DFT results

## monoclinic HfZr2TiO8 (space group P2, no. 3), P2 atomic arrangement with 75% mixed pairs
PBEsol results
enthalpy of formation: -3.44 eV/atom

## Sc2InGaO6 (space group P1), P1 order with 50% unlike pairs
SevenNet-0 (machine-learned potential) results
enthalpy of formation: -2.58 eV/atom

## trigonal GaAlAs2 (space group P3m1, no. 156)
LDA results
remark: doubtful: it includes the strain energy of another functional's geometry
enthalpy of formation: -0.41 eV/atom

## triclinic In4Al2As5Sb (space group P1, no. 1)
PBEsol results
remark: doubtful: it relaxed to a cell whose proportions differ from the given one's by over 8%
enthalpy of formation: -0.20 eV/atom

## W3MoGeSi7 (space group I4mm)
PBEsol results
remark: doubtful: it includes the strain energy of another functional's geometry
enthalpy of formation: -0.42 eV/atom

## tetragonal Zr5C2N3 (space group I4/mmm, no. 139)
PBE results
enthalpy of formation: -1.50 eV/atom

## CdMgTe2 (space group R3m)
PET-OMat-S (machine-learned potential) results
enthalpy of formation: -0.67 eV/atom

## anatase (TiO2), starting from the anatase phase
MACE-MPA-0 (machine-learned potential) results
enthalpy of formation: -3.21 eV/atom
experiment: formation enthalpy = -938.7 kJ/mol (298 K, NIST-JANAF thermochemical tables)

## HfTiN2 (space group P-6m2)
PBE results
enthalpy of formation: -1.64 eV/atom

## hexagonal PtSi (space group P63/mmc, no. 194)
PET-OMat-S (machine-learned potential) results
enthalpy of formation: -0.59 eV/atom
experiment: PtSi (Pnma): formation enthalpy = -120 kJ/mol (298.15 K)

## monoclinic GeSi2N4 (space group P21/m, no. 11)
PBE results
enthalpy of formation: -0.72 eV/atom

## Sr2HfZrO6 (space group Pmm2)
PBE results
remark: doubtful: it includes the strain energy of another functional's geometry
enthalpy of formation: -3.33 eV/atom

## PtAgCu2 (space group R-3m)
r²SCAN results
remark: doubtful: it includes the strain energy of another functional's geometry
enthalpy of formation: -0.02 eV/atom

## tetragonal SrMgTe2 (space group P4/mmm, no. 123)
PBEsol results
enthalpy of formation: -1.15 eV/atom

## cubic ZnTiAg2 (space group Fm-3m, no. 225)
r²SCAN results
enthalpy of formation: 0.02 eV/atom

## SnGeRhVS6, 2D form
PBE results
enthalpy of formation: -0.45 eV/atom

## delafossite CuScO2 (space group R-3m)
r²SCAN results
enthalpy of formation: -2.60 eV/atom

## cubic CoRh2 (space group Fm-3m, no. 225)
r²SCAN results
remark: doubtful: it includes the strain energy of another functional's geometry
enthalpy of formation: 0.37 eV/atom

## monoclinic W7Re (space group C2/m, no. 12)
PBEsol results
enthalpy of formation: 0.02 eV/atom

## orthorhombic SnGeTe2 (space group Imma, no. 74)
PET-OMAD-S (machine-learned potential) results
enthalpy of formation: -0.18 eV/atom

## Ge3N4 (space group I-43d)
PBE results
enthalpy of formation: 0.07 eV/atom
experiment: Ge3N4 (phase not stated): formation enthalpy = -0.0935 eV/atom (298 K)

## orthorhombic SiGeO4 (space group Cmmm, no. 65)
r²SCAN+D3(BJ) results
enthalpy of formation: -2.38 eV/atom

## hexagonal W2Cr5N7 (space group P-6m2, no. 187)
r²SCAN results
enthalpy of formation: -0.37 eV/atom

## monoclinic Sn2Ge2SSe3 (space group Pm, no. 6)
rev-vdW-DF2 results
enthalpy of formation: -0.39 eV/atom